DFT results

Crystal	Symmetry	Case	Method	Result	lab value
CdBr$_2$	-	freestanding sheet, at the lattice parameters of HgBr$_2$	PBE+D3(BJ)	ionization potential (IP) 6.97 eV	-
rhombohedral Al$_2$PSb	R3m	-1% isotropic strain within the (0001) plane	DFT (PBE)	lowest q = 0 optical phonon frequency ν$_{opt}$ (minus sign if imaginary) 73.87 cm-1	-
tetragonal InGa$_2$Al$_2$As$_5$	I$\bar{4}$m2	+2% isotropic strain within the (001) plane	revPBE	strain energy per atom 5.747 meV/atom; mean biaxial stress (tension positive) 1.747 GPa	-
cubic K$_2$AgCoF$_6$	Fm$\bar{3}$m	-	PET-OMat-S (machine-learned potential)	longitudinal sound speed in the polycrystalline material 4.205 km s⁻¹; polycrystalline shear wave velocity 1.915 km s⁻¹; Debye temperature (elastic) 258.5 K	-
hexagonal Sc$_2$O$_2$S	P6$_3$/mmc	uniaxial strain ∥ [1$\bar{1}$00]: +1%	DFT (PBEsol)	lowest q = 0 optical phonon frequency ν$_{opt}$ (minus sign if imaginary) 98.23 cm-1; mean high-frequency relative permittivity 6.459; polarization-averaged long-wavelength refractive index 2.541	-
CoPd	R-3m	-0.75% biaxial strain in the (10-10) plane	DFT (PBE)	electronic density of states near the Fermi level (within about 0.2 eV) 1.169 states/eV per atom; average v$_F$ 3.354 10⁵ m/s; spin polarisation in the vicinity of the Fermi level -76.51 %; maximum local spin moment 1.927 μ_B; strain energy per atom 1.488 meV/atom; mean biaxial stress (tension positive) -2.417 GPa	unstrained CoPd (alloy, Fm-3m): ordered moment = 2 μB (for Co, neutron diffuse scattering)
tetragonal BaSrRu$_2$O$_6$	P4/mmm	-	DFT (PBE)	electronic density of states near the Fermi level (within about 0.2 eV) 0.473 states/eV per atom; spin polarisation in the vicinity of the Fermi level -2.16 %	-
trigonal RuNiBi$_2$	P$\bar{3}$m1	-	DFT (r2SCAN)	electronic density of states near the Fermi level (within about 0.2 eV) 0.655 states/eV per atom; average v$_F$ 5.381 10⁵ m/s	-